Computed values

orthorhombic LiInSeS (Pna2₁, #33) was studied in r2SCAN+rVV10, where its bulk modulus B0 equals 38 GPa.
tetragonal Sr₄TiGeV₂O₁₂ (P4/mmm, #123) was studied in r2SCAN+U, where its density ρ equals 5.51 g/cm3 and its E_compound − E_competing phases equals 33 meV/atom.
Within r2SCAN, antiperovskite Cr₃AsN is found to have a shear modulus G of 97 GPa and a Young's modulus of 241 GPa.
monoclinic Be₂GaPN₄ (P2, #3) (ISPIN = 1) was studied in r2SCAN, where its formation energy per atom equals -0.85 eV/atom.
orthorhombic InAl₄N₅ (310) (Cmc2₁, #36) was studied in r2SCAN, where its surface energy σ equals 2.16 J/m².
Within PBEsol, tetragonal WNi₁₂Sn₂Te₂ (I4mm, #107) is found to have a net magnetic moment μ of 0.00 μB/atom.
Within r2SCAN+U+rVV10, monoclinic CuSe₂O₇ (110) (C2/c, #15) is found to have a VBM depth below vacuum of 8.91 eV.
Within r2SCAN+rVV10, monoclinic Ba₄InN₂ (C2/m, #12) is found to have a formation energy per atom of -0.58 eV/atom.
Within PBEsol, Li5Nb8O16 (P-3m1) is found to have a formation energy per atom of -2.47 eV/atom.
Ti4Ni3Pd9 (P63/mmc) was studied in r2SCAN, where its bulk modulus B0 equals 200 GPa.
Mg3VO4 (Pm-3m) was studied in r2SCAN+U, where its bulk modulus B0 equals 172 GPa.
V(N)⁰ in cubic hafnium(IV) nitride (Fd-3m, #227) was studied in r2SCAN, where its change in net magnetic moment per vacancy equals 0.00 μB.
Within r2SCAN, the (30-32) surface of ScPtP (P-62m) is found to have a surface energy σ of 1.20 J/m².
Within HSE06, orthorhombic BaZn₂As₂ is found to have a theoretical Eg^dir of 0.76 eV and a theoretical SOC-corrected band gap of 0.70 eV. In experiments on BaZn2As2 (tetragonal ThCr2Si2-type (beta), I4/mmm), the band gap is 0.23 eV (ceramic, four-probe dc conductivity).
Within r2SCAN, monoclinic CoRhGe₂ (P2₁, #4) is found to have a density ρ of 9.45 g/cm3, an E_compound − E_competing phases of 98 meV/atom and an atomization energy per atom of 4.71 eV/atom.
Sr3PbO4 (R3m) was studied in HSEsol, where its formation energy per atom equals -2.40 eV/atom.
Within r2SCAN, against HSE06's band edges, V(S) in rhombohedral Ca₃Ga₂As₂S₂ (R-3m, #166) is found to have a donor energy level below the bottom of the conduction band of 0.81 eV and an energy separation between the deepest defect level and the nearest band edge of 0.59 eV.
monoclinic Ca₂AlV₂O₉ (P2₁/m, #11) was studied in r2SCAN+U, where its shear modulus G equals 37 GPa and its Young's modulus equals 96 GPa.
Within r2SCAN+rVV10, cubic La₄Re₆O₁₉ (110) (I23, #197) (alternative slab cut) is found to have a surface energy σ of 1.65 J/m².
Within r2SCAN, Hg2ZnO3 (Cmc21) is found to have a formation energy per atom of -0.70 eV/atom.
Within r2SCAN, orthorhombic titanium disilicide (061) (Cmmm, #65) is found to have a work function φ of 4.47 eV. When TiSi2 (Fddd) is measured, the work function is 3.95 eV.
Within r2SCAN, orthorhombic zinc hydroxide (P2₁2₁2₁, #19) is found to have a formation energy per atom of -1.28 eV/atom. As measured, it has a formation enthalpy of -641.9 kJ/mol, or -1.331 eV/atom (single crystal, 298 K).
Within r2SCAN, Mg5Rh2Pd (I4/mmm) is found to have a cell volume per atom of 16.0 Å³/atom.
orthorhombic NiPt₂Si₆ (Immm, #71) was studied in r2SCAN, where its net magnetic moment μ equals 0.00 μB/atom.
Ga(Si) in monoclinic Be₉Al₂₂Si₉As₄₀ (P2, #3) was studied in a hydrogen-like model (on r2SCAN's band mass) (remark: a hydrogen-like estimate), where its Ga acceptor binding energy measured from the VBM equals 0.07 eV and its energy separation between the deepest defect level and the nearest band edge equals 0.07 eV.
Within r2SCAN+rVV10, monoclinic Cs₉AsTe₃ (P2/m, #10) is found to have a shear modulus G of 5 GPa and a Young's modulus of 12 GPa.
Within r2SCAN+rVV10, BaLa2O4 (P3m1) is found to have a net magnetic moment μ of 0.00 μB/atom.
Within r2SCAN, tetragonal La₃BeCN₂ (P4/mmm, #123) is found to have a cell volume per atom of 17.9 Å³/atom.
Within r2SCAN, tetragonal ScFe₂Co₄Pt₉ (114) (P4/mmm, #123) (remark: on (114), O next to Sc, H to Pt and Sc) is found to have a r2SCAN E_act for H₂O_ads dissociation of 0.47 eV.
Within HSE06, as a correction to r2SCAN, tetragonal Ac₂Se₃ (001) (I-42d, #122) is found to have an E_vac − E_VBM (HSE06) of 5.00 eV and an EA (HSE06) of 2.31 eV.
hexagonal YCuSi (P6₃/mmc, #194) was studied in r2SCAN, where its density ρ equals 5.37 g/cm3, its E_compound − E_competing phases equals -66 meV/atom, its atomization energy per atom equals 4.96 eV/atom and its Fermi-level density of states equals 0.41 per eV per atom.
trigonal ThHf₂N₃ (P-3m1, #164) was studied in r2SCAN, where its shear modulus G equals 164 GPa and its Young's modulus equals 398 GPa.